Calculated properties

Compound  Symmetry  Case  Method  Volume [Å³/atom]  experiment
YSF  P6₃mc, #186  -  DFT (r2SCAN)  19.5  YSF (P63/mmc): volume = 19.88 Å³/atom (diffraction)
Mn₂MgLiO₄  C2/c, #15  -  PBE+U  10.2  -
SrCu3  R-3m  no spin  DFT (r2SCAN)  19.8  -
BiTlK₂Cl₆  P2₁, #4  -  r2SCAN+rVV10  30.7  -
AlPdNiHf  P4/nmm, #129  -  DFT (r2SCAN)  15.0  -
MgSiAs₂  P2₁, #4  -  DFT (r2SCAN)  23.5  -
CoMn₂Sb₂  Ibam, #72  -  DFT (r2SCAN)  19.2  -
MnLiSe₂  I-42d, #122  -  DFT (r2SCAN)  23.8  -
K₂SO₄  P6₃mc, #186  -  DFT (PBE)  18.1  K2SO4 (Pnma): volume = 15.50 Å³/atom (diffraction)
LuCoIn5  P4/mmm  -  DFT (r2SCAN)  21.5  -
Au₃Gd  Fm-3m, #225  -  DFT (PBE)  21.0  -
LiGa2IBr6  P1  -  r2SCAN+rVV10  33.4  -
GaCo₂Mn₅  Pmn2₁, #31  -  DFT (r2SCAN)  13.1  -
In₃Mn₅Ca₂  I4/mmm, #139  -  DFT (r2SCAN)  22.2  -
Be5Al3B4  P-43m  -  DFT (PBE)  9.7  -
NpNa₅O₆  C2/m, #12  -  DFT (PBE)  13.5  volume = 13.07 Å³/atom (298 K, diffraction)
Os2Si  I4/mmm  -  DFT (PBE)  13.4  -
ScTbSeS₂  Cmcm, #63  -  DFT (r2SCAN)  21.9  -
Ni₂ZrSi₂  I4/mmm, #139  -  DFT (r2SCAN)  13.6  volume = 13.61 Å³/atom (diffraction)
Pd₂FeNa  Fm-3m, #225  -  DFT (r2SCAN)  15.1  -
Al₄NiGd  Cmcm, #63  -  DFT (r2SCAN)  17.2  -
CoFe₂V  F-43m, #216  -  DFT (r2SCAN)  11.8  -
W₂NaCs₃O₈  P-3m1, #164  -  hybrid DFT (HSE06)  21.3  -
RbSiH3  P21/m  -  r2SCAN+rVV10  17.6  -
Pt₂ScEr  Fm-3m, #225  -  DFT (PBE)  19.4  -
Os₂USi₂  I4/mmm, #139  no spin  DFT (r2SCAN)  16.3  -
Bi₄Mg₅Sr  P-3m1, #164  -  r2SCAN+rVV10  29.6  -
VP2O7  C2/c  -  DFT (PBE)  13.2  volume = 12.21 Å³/atom (diffraction)
Zr2O(PO4)2  I4/m  -  DFT (r2SCAN)  20.8  Zr2O(PO4)2 (Cmce): volume = 13.06 Å³/atom (diffraction)
Cs₃OI  P6₃/mmc, #194  -  r2SCAN+rVV10  38.9  -
MnMg₂H₇  P4₂nm, #102  no spin  DFT (r2SCAN)  7.3  -
ZnBaSe₂  I-42d, #122  -  HSEsol  27.3  -